Computed values

Crystal  Space group  Case  lab value  Method  Result
titanium monosilicide (TiSi)  Cmmm  -1.2% uniaxial strain along [001]  -  DFT-PBE  density of states within about 0.2 eV of the Fermi level 0.606 states/eV per atom; mean Fermi velocity 4.407 10⁵ m/s; energy relative to the unstrained cell 1.138 meV/atom; uniaxial stress, positive in tension -1.912 GPa
VTaO<sub>4</sub>  P-4m2  -  -  DFT-r2SCAN  largest spin moment on one atom 1.563 μB
nickel monoaluminide (NiAl)  R-3m  +1.5% biaxial strain in the (0001) plane  unstrained NiAl (Pm-3m): volume 11.96 Å³/atom (diffraction)  DFT-PBE  volume 12.9 Å³ per atom
Mg2ZnO3  P-3m1  -3% uniaxial strain along [0001]  -  PBE+D3  lowest optical phonon at the zone centre (negative if imaginary) 147.2 cm⁻¹
CsCl-type MgAu  -  +1.5% biaxial strain in the (111) plane  unstrained MgAu (Pm-3m): volume 17.31 Å³/atom (diffraction)  revPBE+D3(BJ)  volume 17.2 Å³ per atom
Si8C3Ge5  Pm  at 4 GPa  -  DFT-r2SCAN  volume 16.6 Å³ per atom
Cu<sub>2</sub>NiAg  F-43m  -  -  DFT-r2SCAN  density of states within about 0.2 eV of the Fermi level 0.427 states/eV per atom; mean Fermi velocity 6.178 10⁵ m/s
CdHgBeTe<sub>3</sub>  P3m1  +1.5% uniaxial strain along [1-100], other dimensions held  -  DFT-PBE  mean distance to the nearest neighbour 2.664 Å; shortest distance from Te to its first shell of neighbours 2.428 Å; longest distance from Te to its first shell of neighbours 2.848 Å